First-principles data

a Pourbaix diagram (r2SCAN, with tabulated energies of ions and oxides) gives Sc8Ag4Ga3Sn [Pm-3m, #221] (pH: 0) a Pourbaix decomposition energy at pH 0 and 0.4 V of 4.05 eV/atom, a dissolved plus gaseous atom fraction on an O- and H-free basis (pH = 0, E = 0.4 V) of 69 % and a volume of oxygen-bearing solid decomposition products relative to the original volume at 0.4 V and pH 0 of 0.1.